Crystal  Symmetry  System  Method  Remark  Theoretical bandgap energy [eV]  observed
rhombohedral RbPrSe₂  R3̄m, #166  at 2 GPa  HSE06  -  0.00  -
MgLa2HfO6  R-3  on the lattice of MgLa2GeO6  RS-DDH  -  6.91  -
monoclinic In₃GaAl₆As₆Sb₄  C2, #5  +1% uniaxial deformation along [100]  GLLB-SC  -  1.37  -
tetragonal Sn₅Ge₃O₈  P4mm, #99  biaxial ε∥ = +0.75%, (001) plane  r²SCAN  -  0.41  -
α-tellurium dioxide  P4₁2₁2, #92  +2% [001] uniaxial strain, lateral dimensions fixed  DD-r2SCANH  -  4.76  unstrained TeO2 (P41212): band gap = 3.58 eV (powder, 295 K, diffuse reflectance)
monoclinic C₁₀H₈I₂N₂Pt  C2/c, #15  at 4 GPa  HSE06+D3(BJ)  -  2.18  -
monoclinic Ti₅Au  C2/m, #12  -  HSE06  -  0.00  -
orthorhombic NbW₃S₄Se₄  Imm2, #44  +1% uniaxial deformation along [001]  HSEsol  -  0.00  -
CdS  R3m  at 1.5 GPa  HSE06  -  2.21  CdS (wurtzite, zincblende) at ambient pressure: band gap = 2.42 eV (300 K, direct)
orthorhombic PdPtSi₂  Pmc2₁, #26  -  HSE06  -  0.00  -
monoclinic TiMo₂S₆  Cm, #8  biaxial ε∥ = -2%, (100) plane  r2SCAN+D3(BJ)  doubtful: the gap is so narrow that the bands may be crossed or inverted  0.12  -
cubic BaSrMnVO₆  F4̄3m, #216  -  AM05+SOC  -  0.00  -
InGaAlN3  I4mm  -  HSE06  -  1.19  -
rhombohedral CsBiCl₆  R3̄m, #166  -  evGW@r2SCAN  -  3.95  -
HfZr2TiO8  C222  +3% biaxial strain in the (010) plane, other dimensions held  DSH  -  5.53  -
C7H3F2N  P21/m  at 3 GPa  GW (G₀W₀@PBE)  -  5.37  -
Li2InScSSe3  P1  on the lattice of Li2InAlSSe3  PBE0  -  4.07  -
monoclinic W₃MoGe₂Si₆  Pm, #6  +3% uniaxial deformation along [010]  rSCAN  -  0.00  -
Al3P2As  C2/m  Immm order  HSE03  -  0.00  -
tetragonal Zr₃TiO₈  I4̄2m, #121  biaxial ε∥ = +1.6%, (001) plane  GW (G₀W₀@r2SCAN)  -  5.17  -
tetragonal bismuth oxytelluride (Bi₂O₂Te)  I4/mmm, #139  -  r²SCAN  doubtful: the gap is so narrow that the bands may be crossed or inverted  0.13  -
tetragonal Na₃MoO₄  I4̄2m, #121  -  HSE06  -  2.06  -
tetragonal AgCuHgSiSe₄  I4̄, #82  -  SCAN0  -  1.62  -
BaPbTi2O6  Pmm2  -  HSE06  -  3.31  -